C7H8AgN3O4 (P-1): theory against experiment

### Volume
| source | value | notes |
|---|---|---|
| r2SCAN+rVV10 | 9.42 Å³/atom | calculated |
| r2SCAN+D3(BJ) | 9.79 Å³/atom | calculated |
| rVV10 | 9.965 Å³/atom | calculated |
| HSE06+D3(BJ) | 10.14 Å³/atom | calculated |
| DFT (LDA) | 9.292 Å³/atom | calculated |
| measured | 10.18 Å³/atom | 153 K, diffraction |
| measured | 9.93 Å³/atom | 173 K, diffraction |